DFT results

RuY6Se5 (C2/m) by hybrid DFT (HSE06) → calculated bandgap 0.00 eV
Bi3Ba4LiO11 (Amm2) by r²SCAN+rVV10 → mass per unit volume 7.10 g/cm^3, E_compound − E_competing phases 68 meV per atom, cohesive energy per atom 4.68 eV/atom, electronic DOS g(EF) 0.01 per eV per atom
orthorhombic lanthanum tantalate by DFT (r2SCAN) → modulus of rigidity 72 GPa, E 184 GPa
In7Te10 (R32), (02-21) surface plane by r²SCAN+rVV10 → E_surf 0.40 J m⁻²
schafarzikite-type NiSb2O4 by HSE06, on the structure from r²SCAN → optical dielectric constant 4.57
NbRbSe3 (Cmc21) by r²SCAN+rVV10, from the Fermi surface → ⟨ωp⟩ 0.47 eV
selenium tetrafluoride (P212121) by HSE06+D3 → frequency of the highest optical mode at Γ calculated with the HSE06 hybrid functional, neglecting LO–TO splitting 752 cm^-1, relative contribution of the most intense peak to the total infrared intensity at the HSE06 level 23 %, band strength A of the most intense infrared absorption with the HSE06 hybrid functional 341 km/mol per formula unit, volume-normalised total infrared band strength at the HSE06 level 17.92 km/mol per Å³, strongest IR-active phonon frequency from the HSE06 hybrid functional 485 cm^-1
AlInCu2Se2S2 (P1) by r²SCAN+rVV10 → κL along a at room temperature (BTE, r2SCAN) 5.33 W/(m·K), BTE-calculated b-direction phonon thermal conductivity κph at room temperature in r2SCAN 5.32 W/(m·K), κL along c at room temperature (r2SCAN-BTE) 5.54 W/(m·K), phonon MFP at 50% of cumulative κL at room temperature from the Boltzmann transport equation with r2SCAN 158.5 nm, isotopically pure average lattice thermal conductivity at room temperature (r2SCAN, BTE) 5.41 W/(m·K), 4-phonon to total scattering rate ratio for heat-carrying modes (phonon BTE, r2SCAN, 300 K) 13.0 %
Hf7Ba2O16 (R-3) by DFT (r2SCAN) → κL along a at room temperature (BTE, r2SCAN) 3.93 W/(m·K), BTE-calculated b-direction phonon thermal conductivity κph at room temperature in r2SCAN 3.93 W/(m·K), κL along c at room temperature (r2SCAN-BTE) 6.15 W/(m·K), phonon MFP at 50% of cumulative κL at room temperature from the Boltzmann transport equation with r2SCAN 30.5 nm, isotopically pure average lattice thermal conductivity at room temperature (r2SCAN, BTE) 4.68 W/(m·K), 4-phonon to total scattering rate ratio for heat-carrying modes (phonon BTE, r2SCAN, 300 K) 7.0 %
MnBa2O3 (C2/c) by r²SCAN+U → mass per unit volume 5.86 g/cm^3, E_compound − E_competing phases -20 meV per atom
monoclinic Cu2SiS3 by r²SCANh → calculated Eg^dir 2.40 eV, mass per unit volume 3.98 g/cm^3, E_compound − E_competing phases -15 meV per atom; vs measured: band gap 2.56 eV (powder), density 3.63 g/cm³ (low-temperature)
Al6Zn3Ca2 (P-62m) by r²SCAN with the coupling to phonons → electronic heat capacity coefficient calculated with r2SCAN, after any correction for spin-orbit interaction 10.69 mJ/(mol K²)
Rb2Tl12Te7 (P-6) by hybrid DFT (HSE06) → average volume per atom 39.2 Å^3/atom
ZrTe4 (P21/m) by hybrid DFT (HSE06) → calculated bandgap 0.57 eV
gamma-tristrontium tungstate by hybrid DFT (HSE06) → average volume per atom 14.3 Å^3/atom
In2Ba6O (P21/c) by Boltzmann equation in r²SCAN (remark: without scattering by electrons or spins; metallic, and in good metals electrons carry most of the heat; the lattice part leaves out scattering by electrons, so may be too high) → κph anisotropy (most conductive over least conductive direction) at room temperature in r2SCAN 1.11, lattice thermal conductivity along the least conductive direction at room temperature (r2SCAN) 0.33 W/(m·K), average lattice thermal conductivity at room temperature from the Boltzmann transport equation with r2SCAN 0.35 W/(m·K)